MnCr2O4 in Fd-3m was studied in r2SCAN+U, where its bulk modulus B equals 187 GPa. In experiments on it, the bulk modulus is 212 GPa (powder, 300 K, synchrotron XRD in helium-loaded diamond-anvil cell). Within DFT (r2SCAN), SmCuO₂ in R3̄m, No. 166 is found to have a bulk modulus B of 123 GPa. Within DFT (r2SCAN), AcNiGa3 in I4mm is found to have a bulk modulus B of 86 GPa. Sc₆Te₂Se in C2/m, No. 12 was studied in DFT (r2SCAN), where its bulk modulus B equals 74 GPa. ordered AgAlTe₁.₅Se₀.₅ in C2, No. 5 was studied in DFT (r2SCAN), where its bulk modulus B equals 49 GPa. Within DFT (r2SCAN), LaFeCo in Imma, No. 74 is found to have a bulk modulus B of 86 GPa. SrY₂Te₄ in P2/m, No. 10 was studied in DFT (r2SCAN), where its bulk modulus B equals 33 GPa. YAl in Pm3̄m, No. 221 was studied in DFT (r2SCAN), where its bulk modulus B equals 66 GPa. Within r2SCAN+U, ZnW₂O₆ in Pmn2₁, No. 31 is found to have a bulk modulus B of 159 GPa. CeFe₂Al₁₀ in Cmcm, No. 63 was studied in DFT (r2SCAN), where its bulk modulus B equals 96 GPa. ScHf₄NbSi₄ in Pm, No. 6 was studied in DFT (r2SCAN), where its bulk modulus B equals 146 GPa. Ag₂BeSnTe₄ in I4̄2m, No. 121 was studied in r2SCAN+rVV10, where its bulk modulus B equals 48 GPa. Li₂SrSiSe₄ in I4̄2m, No. 121 was studied in r2SCAN+rVV10, where its bulk modulus B equals 40 GPa. Within DFT (r2SCAN), MgAl₂ in I4₁/amd, No. 141 is found to have a bulk modulus B of 69 GPa. PrTl₇ in Fm3̄m, No. 225 (non-spin-polarized) was studied in DFT (r2SCAN), where its bulk modulus B equals 41 GPa. Li₄Ni₃Ti₃Sb₂O₁₆ in Cm, No. 8 was studied in r2SCAN+U, where its bulk modulus B equals 147 GPa.